Cr2VO6 (Cm) by r2SCAN+U => maximum local moment m_max 2.14 μ_B, saturation magnetisation μ_0M_s 0.67 T, magnitude of the spin polarisation P at the Fermi energy 100 %, energy gain of the FM state over the most stable alternative spin configuration 8.4 meV per magnetic atom
ZnPtO2 (P41212) by DFT (r2SCAN) => magnetic moment 0.00 μB per atom
tellurium(VI) oxide (TeO₃) (R-3c, No. 167) by DD-r2SCANH with spin-orbit coupling => minimum direct energy gap less the fundamental gap with the dielectric-dependent hybrid DD-r²SCANH 0.01 eV
Au₂IrWSe₆ (P2₁/m, No. 11) by r2SCAN+rVV10 => average volume per atom 21.8 Å^3/atom
NaBi₂SbO₆ (Pbcn, No. 60), nonmagnetic calculation by r2SCAN+rVV10 => average volume per atom 15.0 Å^3/atom
Sr₃WP₄ (Pnma, No. 62) by DFT (r2SCAN) => calculated band gap E_g 0.79 eV
LaCuAl (P-62m, No. 189) by BEEF-vdW => calculated band gap E_g 0.00 eV
Gd4MgMnCr2O12 (P-1) by r2SCAN+U (remark: the magnetic order is undecided) => maximum local moment m_max 6.84 μ_B, saturation magnetisation μ_0M_s 1.30 T, energy gain of the FM state over the most stable alternative spin configuration -9.6 meV per magnetic atom
Pt₂ZrSe₄ (P-3m1, No. 164), nonmagnetic calculation by r2SCAN+rVV10 => average volume per atom 22.4 Å^3/atom
BaCrNb₄O₈ (P4/m, No. 83) by DFT (r2SCAN) => shear modulus G 98 GPa, Young's modulus 251 GPa
PtHfIrO₆ (Pmn2₁, No. 31) by DFT (r2SCAN) => ΔH_f -1.76 eV/atom
TiMoRe2 (Fm-3m) by DFT (r2SCAN) => average volume per atom 15.1 Å^3/atom
YZnGaO₄ (C2, No. 5) by DFT (r2SCAN) => magnetic moment 0.00 μB per atom
CaIrO₃F (Pc, No. 7) by DFT (r2SCAN) => D_calc 6.38 g/cm³, E_compound − E_competing phases 141 meV/atom, cohesive energy (E_coh) 5.08 eV/atom
Na2Ta4O11 (R-3c) by r2SCANh => calculated band gap E_g 4.86 eV [experimental value: band gap = 4.1 eV (powder, UV-vis diffuse reflectance)]
ZrC2O5 (P-1) by r2SCAN+rVV10 => D_calc 3.31 g/cm³, E_compound − E_competing phases 96 meV/atom, cohesive energy (E_coh) 6.56 eV/atom, total DOS at the Fermi energy 0.01 per eV per atom